hexagonal AgMg14Sb in P-6m2, uniaxially strained by +2% along [0001] by DFT (PBEsol) -> electronic DOS in a window of about ±0.4 eV centered on the Fermi energy 0.391 states/eV per atom, energy relative to the unstrained structure 1.732 meV per atom, stress along the uniaxial loading direction (positive for tension) 1.339 GPa
rhombohedral Tl6TeO6 in R-3, uniaxially strained by +1.5% along [1-100] by DFT (PBE) -> computed lowest direct band-gap energy E_dir 1.577 eV
SnGeBi4Te8, two-dimensional crystal, +1% in-plane uniaxial strain perpendicular to the shortest lattice vector by DFT (PBEsol) -> lattice parameter a 4.290 Å, length of lattice vector b 7.535 Å, average nearest-neighbor distance 3.009 Å, thickness t measured between outermost atomic centres 11.21 Å, shortest Te nearest-neighbour distance 2.790 Å, distance from Te to its farthest first-shell neighbor 3.306 Å
CrAsS4, sheet by HSEsol (remark: not the ground state) -> maximum site-projected spin moment 3.061 μ_B
bismuth chloride (BiCl3), two-dimensional crystal, in-plane strain: +1.2%, biaxial by PBEsol+D3 -> computed band gap 3.34 eV
kochkarite (PbBi4Te7) in P-3m1, -1.5% biaxial strain in the (0001) plane by PBE+D3(BJ) -> lattice parameter a 4.343 Å, unit-cell parameter c 24.20 Å, ρ 8.134 g/cm³, average nearest-neighbor distance 3.104 Å, shortest Bi nearest-neighbour distance 3.053 Å, distance from Bi to its farthest first-shell neighbor 3.231 Å [experimental value: unstrained PbBi4Te7 (P-3m1): a = 4.42 Å (powder X-ray diffraction); unstrained PbBi4Te7 (trigonal, P-3m1): density 7.91 g/cm³ (X-ray density)]
monoclinic Al2GaInO6 in Cm by DFT-LDA -> computed lowest direct band-gap energy E_dir 2.691 eV
trigonal MoNbS3Se in P3m1, uniaxially strained by -0.5% along [1-100] by PBE+D3(BJ) -> average transverse strain 0.100 %